DFT results

## PbBrI in P3m1
LDA results
lowest ω<sub>opt</sub>(Γ) (< 0 if imaginary): 67.60 cm^-1

## ZnMgO<sub>2</sub> in Pmc2<sub>1</sub>, orthorhombic
WC results
calculated lowest direct band-gap energy E<sub>dir</sub>: 2.025 eV
lab value: ZnMgO2 (alloy, P63mc): band gap 4.5 eV (film)

## AlMg in R-3m, rhombohedral
MEAM (force field) results
cell volume per atom: 19.9 Å3/atom

## TiZrCa<sub>2</sub>O<sub>6</sub> in I4/m, tetragonal
HSE06 results
calculated lowest direct band-gap energy E<sub>dir</sub>: 4.435 eV